DFT results

Q: What does r²SCAN give for orthorhombic yttrium orthoborate (space group P2_12_12_1)?
A: The shear modulus μ is 83 GPa and the E is 211 GPa.

Q: What does r²SCAN give for orthorhombic Hg3Rb2F9 (space group Cmmm)?
A: The shear modulus μ is 18 GPa and the E is 49.3 GPa.

Q: What does r²SCAN give for WIrB4 (space group Pmma)?
A: The shear modulus μ is 217.4 GPa and the E is 531 GPa.

Task: estimate the r2SCAN+rVV10 result for monoclinic Ag2TeS3 (space group Cc).
Answer: shear modulus μ 12 GPa and E 32 GPa

Task: estimate the r2SCAN+rVV10 result for monoclinic Cd3Tl2PoTe3 (space group P2_1/m).
Answer: shear modulus μ 10 GPa and E 27 GPa

Q: What does PBE give for trigonal Al2MgGe2 (space group P-3m1)?
A: The shear modulus μ is 28 GPa and the E is 72 GPa.

Q: What does r²SCAN give for orthorhombic RuFeCeB6 (space group Imm2)?
A: The shear modulus μ is 165 GPa and the E is 407 GPa.

Task: estimate the r²SCAN result for Ti3BN (space group Cmcm).
Answer: shear modulus μ 148 GPa and E 358 GPa

Q: What does r²SCAN give for rhombohedral Re2W4BC4 (space group R-3m) (non-spin-polarized)?
A: The shear modulus μ is 253 GPa and the E is 623 GPa.

Q: What does r²SCAN give for L12 GaFe3?
A: The shear modulus μ is 62 GPa and the E is 166 GPa.

Task: estimate the r²SCAN result for tetragonal Ru2RbAs2 (space group I4/mmm).
Answer: shear modulus μ 23 GPa and E 60 GPa

Task: estimate the PBE result for Mg3Ti2B10 (space group P6/mmm).
Answer: shear modulus μ 144 GPa and E 340 GPa

Experiment gives Ti2CN (alloy, Fm-3m) a Young's modulus of 430 GPa (sound velocity).
Q: What does r²SCAN give for Ti2CN (space group R-3m)?
A: The shear modulus μ is 208 GPa and the E is 501 GPa.

Q: What does r2SCAN+rVV10 give for PtSnTe (space group Pca21)?
A: The shear modulus μ is 62 GPa and the E is 157 GPa.

Task: estimate the r²SCAN result for hexagonal SnPt2Gd (space group P6_3/mmc).
Answer: shear modulus μ 51.3 GPa and E 137 GPa

Q: What does PBE give for triclinic VMgO3 (space group P-1)?
A: The shear modulus μ is 78 GPa and the E is 201 GPa.

Task: estimate the PBE result for CrNbN2 (space group P-6m2).
Answer: shear modulus μ 173 GPa and E 427 GPa

Q: What does r²SCAN give for hexagonal Fe3TaB2 (space group P6/mmm) (non-spin-polarized)?
A: The shear modulus μ is 166 GPa and the E is 422 GPa.

Task: estimate the r²SCAN result for V3FeB2 (space group Pmm2).
Answer: shear modulus μ 162 GPa and E 382 GPa

Task: estimate the r2SCAN+rVV10 result for tetragonal SnHgCs2S4 (space group I-42m).
Answer: shear modulus μ 13 GPa and E 34 GPa

Task: estimate the r2SCAN+rVV10 result for tetragonal YAgTe2 (space group P-42_1m).
Answer: shear modulus μ 23 GPa and E 59 GPa

Q: What does r²SCAN give for Li2NdTl (space group Fm-3m)?
A: The shear modulus μ is 32.3 GPa and the E is 78 GPa.

Task: estimate the r²SCAN result for tetragonal Fe2TiP2 (space group I4/mmm).
Answer: shear modulus μ 112 GPa and E 287 GPa

Task: estimate the r2SCAN+rVV10 result for monoclinic HgAgBr3 (space group Cm).
Answer: shear modulus μ 7 GPa and E 18 GPa

Task: estimate the r²SCAN result for tetragonal ZrGdSb (space group I4/mmm).
Answer: shear modulus μ 37 GPa and E 95 GPa

Task: estimate the PBE result for tetragonal Au4Li (space group I4/m).
Answer: shear modulus μ 28.2 GPa and E 78 GPa

Task: estimate the r²SCAN result for orthorhombic PdBaP2 (space group Cmcm).
Answer: shear modulus μ 31 GPa and E 79 GPa

Task: estimate the r²SCAN result for Ce3PaSc2 (space group I41/amd) (no spin).
Answer: shear modulus μ 16 GPa and E 42 GPa

Task: estimate the r²SCAN result for triclinic TiAl2BeO6 (space group P-1).
Answer: shear modulus μ 142.6 GPa and E 354 GPa

Task: estimate the r²SCAN result for tetragonal Ir8HfSc (space group P4/m).
Answer: shear modulus μ 156 GPa and E 394 GPa

Task: estimate the r2SCAN+rVV10 result for rhombohedral HgTl2Sb2Te5 (space group R3m).
Answer: shear modulus μ 10 GPa and E 28 GPa

Task: estimate the r²SCAN result for KNaAg2O4 (space group Pmmn).
Answer: shear modulus μ 13 GPa and E 34 GPa